In experiments on unstrained Ni3Fe (Pm-3m), the ordered moment is 2.97 μB (for Fe, neutron diffraction). rMS-RPBEl gives awaruite (Ni3Fe) (+4.5% equibiaxial strain in (111)) an electronic density of states near the Fermi level (within about 0.2 eV) of 0.657 states/eV per atom, a spin polarisation in the vicinity of the Fermi level of -55.07 %, a largest local spin magnetic moment μ_spin of 3.126 μ_B, an E_strain of 50.68 meV per atom and an average in-plane stress (tensile positive) of 15.38 GPa.